DFT results

Cu2GeSe3 (space group Cc), +1% uniaxial strain along [100]; DFT-PBEsol; unit-cell edge length a: 6.825 Å; b: 11.72 Å; c lattice constant: 6.814 Å; calculated density: 5.657 g/cc; average distance from each atom to its closest neighbor: 2.379 Å; smallest first-neighbour distance of selenium: 2.373 Å [lab value: Cu2GeSe3 (Cc): a = 6.77, b = 11.862, c = 6.771 Å (single crystal, 293 K, single-crystal X-ray diffraction, on the paper's own axes); unstrained Cu2GeSe3 (tetragonal): density = 5.57 g/cm³ (300 K)]
orthorhombic Cu₂SnTe₃ (space group Cmc2₁, No. 36), ε_biax = +2% in the (001) plane; DFT-r2SCAN; unit-cell edge length a: 13.20 Å; b: 7.605 Å; c lattice constant: 7.067 Å; calculated density: 5.884 g/cc; average distance from each atom to its closest neighbor: 2.631 Å; smallest first-neighbour distance of tellurium: 2.593 Å [lab value: unstrained Cu2SnTe3 (phase not stated): density = 6.23 g/cm³ (directly measured, not X-ray)]
monoclinic ZnN₆ (space group P2₁/c, No. 14); rev-vdW-DF2; unit-cell edge length a: 3.458 Å; b: 16.27 Å; c lattice constant: 7.378 Å; calculated density: 2.564 g/cc; average distance from each atom to its closest neighbor: 1.290 Å; lattice parameter β (conventional cell): 111.2 deg [lab value: a = 3.459, b = 16.261 Å (experimental cell quoted from ICSD 430428, on the paper's own axes)]
SrCaAgMg (space group Pm); DFT-PBEsol; unit-cell edge length a: 6.485 Å; b: 4.638 Å; c lattice constant: 8.913 Å; calculated density: 3.452 g/cc; average distance from each atom to its closest neighbor: 3.057 Å
cubic copper aluminate (space group Fd3̄m, No. 227), at p = 3 GPa; DFT-r2SCAN; unit-cell edge length a: 8.034 Å; calculated density: 4.650 g/cc; average distance from each atom to its closest neighbor: 1.906 Å; smallest first-neighbour distance of oxygen: 1.900 Å; longest O–X distance (X = first-shell neighbor): 1.940 Å; dilatation ΔV/V: -1.388 % [lab value: CuAl2O4 (H1_1 (spinel type), Fd-3m) at ambient pressure: a = 8.09 Å (diffraction); CuAl2O4 (spinel, Fd-3m) at ambient pressure: density = 4.625 g/cm³ (X-ray density)]
monoclinic Mn₃IrRhS₈ (space group Cm, No. 8), at p = 4 GPa; DFT-PBEsol; unit-cell edge length a: 11.52 Å; b: 6.764 Å; c lattice constant: 5.686 Å; calculated density: 5.610 g/cc; average distance from each atom to its closest neighbor: 2.315 Å; mean first-shell distance at the S site: 2.343 Å
orthorhombic Sr₂Ga₂Bi (space group Cmmm, No. 65); DFT-r2SCAN; unit-cell edge length a: 4.311 Å; b: 14.92 Å; c lattice constant: 4.579 Å; calculated density: 5.907 g/cc; average distance from each atom to its closest neighbor: 2.967 Å; smallest first-neighbour distance of bismuth: 3.129 Å
tetragonal NbMoAl₆ (space group P4/mmm, No. 123), -1.5% [001] uniaxial strain; DFT-r2SCAN; unit-cell edge length a: 3.822 Å; c lattice constant: 8.317 Å; calculated density: 4.794 g/cc; average distance from each atom to its closest neighbor: 2.703 Å; smallest first-neighbour distance of molybdenum: 2.703 Å; longest Mo–X distance (X = first-shell neighbor): 2.801 Å
orthorhombic Ti₂MoGe₆ (space group C222, No. 21), ε_biax = +1% in the (001) plane; DFT-r2SCAN; unit-cell edge length a: 4.940 Å; b: 8.573 Å; c lattice constant: 6.687 Å; calculated density: 7.359 g/cc; average distance from each atom to its closest neighbor: 2.635 Å; smallest first-neighbour distance of molybdenum: 2.649 Å
rhombohedral Zr₂VFe₃ (space group R3̄m, No. 166), parallel spins; DFT-PBEsol; unit-cell edge length a: 5.052 Å; c lattice constant: 11.38 Å; calculated density: 7.939 g/cc; average distance from each atom to its closest neighbor: 2.519 Å
rhombohedral zinc cyanamide (space group R3̄m, No. 166), +1% [11̄00] uniaxial strain; r²SCAN+rVV10; unit-cell edge length a: 3.243 Å; c lattice constant: 14.01 Å; calculated density: 4.144 g/cc; average distance from each atom to its closest neighbor: 1.462 Å; smallest first-neighbour distance of nitrogen: 1.228 Å; longest N–X distance (X = first-shell neighbor): 1.228 Å
tetragonal Mg₃Y₄Ga (space group P4/mmm, No. 123), ε_biax = +4.5% in the (001) plane; DFT-r2SCAN; unit-cell edge length a: 3.896 Å; c lattice constant: 14.39 Å; calculated density: 3.787 g/cc; average distance from each atom to its closest neighbor: 3.270 Å; smallest first-neighbour distance of magnesium: 3.304 Å; longest Mg–X distance (X = first-shell neighbor): 3.896 Å
monoclinic RuBi₂O₆ (space group C2/m, No. 12), ε_biax = -1.6% in the (100) plane; DFT-r2SCAN; unit-cell edge length a: 16.21 Å; b: 3.725 Å; c lattice constant: 7.927 Å; calculated density: 8.703 g/cc; average distance from each atom to its closest neighbor: 2.041 Å; smallest first-neighbour distance of bismuth: 2.275 Å
orthorhombic WV₃O₈ (space group Cmmm, No. 65); DFT-r2SCAN; unit-cell edge length a: 6.475 Å; b: 6.567 Å; c lattice constant: 5.842 Å; calculated density: 6.213 g/cc; average distance from each atom to its closest neighbor: 1.924 Å; smallest first-neighbour distance of tungsten: 1.930 Å
tetragonal AlGaTe₂ (space group P4/nmm, No. 129); DFT-r2SCAN; unit-cell edge length a: 4.141 Å; c lattice constant: 11.72 Å; calculated density: 5.818 g/cc; average distance from each atom to its closest neighbor: 2.882 Å; smallest first-neighbour distance of aluminum: 2.844 Å; longest Al–X distance (X = first-shell neighbor): 2.929 Å
chalcopyrite CuAlSe2 (space group I-42d); DFT-HSE06; unit-cell edge length a: 5.630 Å; c lattice constant: 11.03 Å; calculated density: 4.718 g/cc; average distance from each atom to its closest neighbor: 2.410 Å; smallest first-neighbour distance of copper: 2.445 Å; longest Cu–X distance (X = first-shell neighbor): 2.445 Å [lab value: a = 5.606, c = 10.9 Å (powder), density = 4.7 g/cm³ (chalcopyrite)]